First-principles data

When a 2D slab of BiMnSbSe₄ is calculated with PBEsol, the ionization potential is 5.1 eV.
When tetragonal yttrium dicarbide (I4/mmm) is calculated with PBE, the V/N is 14 Å³/atom. Measurements on YC2 (I4/mmm) find a volume of 13.95 Å³/atom (diffraction).
When HfLi₈O₆ (R-3) (at a pressure of 2.5 GPa) is calculated with PBE0@PBE, the calculated minimum direct band gap is 8.379 eV.
When Pb₂GeSe₃ (P3m1) (P3m1 configuration, 33% heteroatomic pairs) is calculated with PBE, the V/N is 28 Å³/atom.
When ordered Hf₀.₂Zr₀.₈O₂ (I4/mmm) ((001) in-plane biaxial strain of -1.5%) is calculated with PBEsol, the strain along the (001) plane normal is 0.610 %.
When W2MoO9 (Cmmm) (-2% uniaxial strain along [100]) is calculated with PET-OMat-S (machine-learned potential), the energy relative to the unstrained structure is 6.687 meV/atom and the uniaxial stress (+ tensile, − compressive) is -6.951 GPa.
When InGaSe2 (P-6m2) is calculated with PBE+D3(BJ), the V/N is 27 Å³/atom.
We ran PBE on Ni₂CoCu₃P₃ (Amm2) ((010) in-plane biaxial strain of -1.5%) and found that its cell parameter a is 3.475 Å, its cell parameter along the b axis is 10.45 Å, its c-axis lattice parameter is 5.822 Å, its theoretical density is 7.226 g/cc, its average nearest-neighbor distance is 2.292 Å and its shortest P–neighbor distance in the first coordination shell is 2.211 Å.